DFT results

## HfZrS4 in P-4m2
HSE06@PBE results
calculated minimum direct band gap: 1.869 eV

## orthorhombic tantalum niobium carbide Ta$_2$NbC$_3$ in Immm, No. 71, uniaxial strain ε = -3.6% along [100]
DFT (PBEsol) results
N(E) within ~0.2 eV of E$_F$: 0.311 states/eV per atom
strain energy: 24.03 meV/atom
uniaxial stress σ (positive in tension): -19.50 GPa

## HfNiSi in F-43m
PBE0 results
calculated minimum direct band gap: 2.262 eV

## PdSe in P42/m, -3.6% uniaxial strain along [110], other dimensions held
DFT (PBEsol) results
calculated E$_g$: 0.00 eV
experimental value: PdSe (B34, P42/m): band gap 0.2 eV (polycrystal, thermal gap, n-type)

## TaTi2NbO8 in Pmmm
DFT (PBEsol) results
N(E) within ~0.4 eV of E$_F$: 0.541 states/eV per atom
spin polarisation of the electronic states near the Fermi level: 3.43 %
largest atomic spin magnetic moment: 0.064 μ_B

## Mg2SnGeO6 in R3
r2SCAN meta-GGA results
average electron effective mass: 0.34 m0

## monoclinic CrNaTeS$_4$ in P2/m, No. 10
r2SCAN meta-GGA results
directional harmonic mean hole mass ⟨1/m$_h$*⟩⁻¹: 1.478 m0
largest atomic spin magnetic moment: 2.960 μ_B

## hexagonal ordered AlSe$_{0.5}$S$_{0.5}$ in P-6m2, No. 187
rev-vdW-DF2 results
E$_f$: -0.91 eV/atom

## hexagonal BaAgBi intermetallic in P6$_3$/mmc, No. 194
DFT (PBEsol) results
a: 4.920 Å
c lattice constant: 9.138 Å
mass density: 7.875 g/cc
mean nearest-neighbour distance: 3.109 Å
experimental value: a = 4.949, c = 9.132 Å (powder XRD)

## monoclinic Fe$_9$NiPtPd intermetallic in Pm, No. 6
DFT (PBEsol) results
atomic volume: 12.0 Å^3/atom

## orthorhombic titanium molybdenum silicide TiMoSi$_4$ in F222, No. 22, uniaxial strain ε = +1% along [100]
DFT (PBEsol) results
a: 4.699 Å
cell parameter along the b axis: 8.177 Å
c lattice constant: 8.498 Å
mass density: 5.211 g/cc
mean nearest-neighbour distance: 2.504 Å
shortest Ti–neighbor distance in the first coordination shell: 2.534 Å

## LaYGeI2, sheet, -0.75% biaxial strain in its plane
DFT (PBE) results
remark: doubtful: the gap is so narrow that the bands may be inverted
average electron effective mass: 0.23 m0

## rhombohedral ordered Hg$_{0.8}$Zn$_{0.2}$Se in R3m, No. 160, uniaxial strain ε = -1% along [0001]
Stillinger-Weber (force field) results
atomic volume: 26.8 Å^3/atom

## cubic ordered Ta$_{0.5}$Nb$_{0.5}$W in F-43m, No. 216
SevenNet-0 (machine-learned potential) results
atomic volume: 17.1 Å^3/atom

## tetragonal lead chloride (PbCl$_2$) in P4$_2$/mnm, No. 136
r2SCAN meta-GGA results
atomic volume: 33.6 Å^3/atom
experimental value: PbCl2 (Pnma): volume 25.91 Å³/atom (diffraction)

## trigonal copper zinc oxide CuZn$_5$O$_6$ in P3m1, No. 156
MACE-MPA-0 (machine-learned potential) results
atomic volume: 12.3 Å^3/atom